Cs3AsO4 (caesium arsenate) (#173)
functional: HSE06
cell volume per atom: 30 Å^3/atom
experimental value: Cs3AsO4 (Pnma): volume = 23.30 Å³/atom (diffraction)

Fr2Ga2Bi2O (C2/m)
functional: r2SCAN
lowest ω_opt(Γ) (< 0 if imaginary): 36.12 cm⁻¹

Ag2BaSrSb2 (#115)
functional: PBEsol
remark: without LO-TO splitting
highest-frequency Γ mode without LO–TO splitting: 161 cm⁻¹

HfSc3Ga4Sb4 (#107)
functional: r2SCAN+rVV10
ΔE_f: -0.5 eV/atom

Ag2BrI3 (Pm)
functional: rVV10
mean density of states in a window of roughly ±0.4 eV centred on E_F: 0.630 states/eV per atom
maximum zone-centre vibrational frequency of the computational cell: 152.8 cm⁻¹

CaGaH5 (#4)
functional: r2SCAN
remark: without LO-TO splitting
highest-frequency Γ mode without LO–TO splitting: 1971 cm⁻¹

WRu2Ga (#123)
functional: HSE06
theoretical VBM–CBM gap: 0.0 eV

TiCu2Zn (Fm-3m)
functional: revTPSS
mean density of states in a window of roughly ±0.2 eV centred on E_F: 0.414 states/eV per atom
average Fermi velocity: 4.403 10⁵ m/s